Simulation summary

CsV4C4 (Cmmm)
functional: DFT-r2SCAN
formation energy from the elements: -0.26 eV per atom

ordered Na0.75Li0.25PtAsS2 (P1)
functional: rev-vdW-DF2
formation energy from the elements: -0.65 eV per atom

Mg2Ti3O8 (P63mc)
functional: DFT-HSE06
formation energy from the elements: -3.08 eV per atom

MgPt (R-3m)
functional: DFT-r2SCAN
formation energy from the elements: -0.60 eV per atom
experiment: MgPt (P213): formation enthalpy -157 kJ/mol (give or take 0.022, at 298 K, by solution calorimetry)